{"formula": "Fe2 Mn1 Pt3", "sg": "C2/m", "xc": "PBEsol", "remark": "not the ground state", "computed energy gap [eV]": 0.00}
{"formula": "Se5 Te1 Zr3", "sg": "P31m", "xc": "HSE06+D3(BJ)", "frequency of the lowest Γ-point optical mode (negative values denote imaginary frequencies) [cm⁻¹]": 71.00}
{"formula": "Nb1 Si1", "sg": "Pnma", "xc": "PBEsol", "remark": "without LO-TO splitting", "ω_max(Γ) [cm⁻¹]": 442}
{"formula": "AuAlSe2", "sg": "I-42d", "xc": "r²SCAN+D3(BJ)-ATM", "mean atomic volume [Å³/atom]": 23.9}
{"formula": "B1 Ga2 P3", "sg": "Cmc2_1", "xc": "r2SCAN", "static dielectric constant": 11.0}
{"formula": "Cu4 S6 Si1 Sn1", "sg": "Cm", "xc": "MACE-MPA-0 (machine-learned potential)", "bulk modulus B [GPa]": 65}
{"formula": "Al1 Ga2 N3", "sg": "I-4m2", "experiment": "Al1 Ga2 N3 (alloy, P63mc): band gap = 4.09 eV (film, photoluminescence peak)", "xc": "GW (G0W0 from r²SCAN)", "computed minimum direct band gap [eV]": 4.044}
{"formula": "Ge3Si", "sg": "R3m", "xc": "HSE06", "computed minimum direct band gap [eV]": 1.042}
{"formula": "Pd2 Pt1 Ti1", "sg": "P4/mmm", "xc": "mBEEF", "density of states N(E) averaged over approximately E_F ± 0.2 eV [states/eV per atom]": 0.272, "mean magnitude of the group velocity on the Fermi surface [10⁵ m/s]": 3.065}
{"formula": "CdB2SiO6", "sg": "R-3", "case": "on the lattice of CdB2GeO6", "xc": "PBEsol", "remark": "without LO-TO splitting", "ω_max(Γ) [cm⁻¹]": 1186}
{"formula": "Al2PAs", "sg": "R-3m", "xc": "PBEsol", "mean atomic volume [Å³/atom]": 17.0}
{"formula": "Ag2 Ga1 S4 Sc1", "sg": "I-4", "xc": "PBEsol", "Debye temperature from elastic wave velocities [K]": 211.4}
{"formula": "Cs1 H2 K1 Pt1", "sg": "R3m", "xc": "r2SCAN", "mean atomic volume [Å³/atom]": 29.0}
{"formula": "Ac1 H1 Na1 Sb1", "sg": "P-6m2", "case": "-1% [0001] uniaxial strain", "xc": "PBEsol", "remark": "without LO-TO splitting", "ω_max(Γ) [cm⁻¹]": 901}
{"formula": "cotunnite-type CaF2", "experiment": "CaF2 (fluorite, Fm-3m): highest zone-centre phonon = 320 cm⁻¹ (Raman spectroscopy)", "xc": "r2SCAN", "remark": "without LO-TO splitting", "ω_max(Γ) [cm⁻¹]": 426}
{"formula": "As3 P5 Ta4", "sg": "P1", "xc": "PET-OMAD-S (machine-learned potential)", "transverse acoustic velocity v_T in polycrystalline form [km s⁻¹]": 3.228, "Debye temperature from elastic wave velocities [K]": 419.5}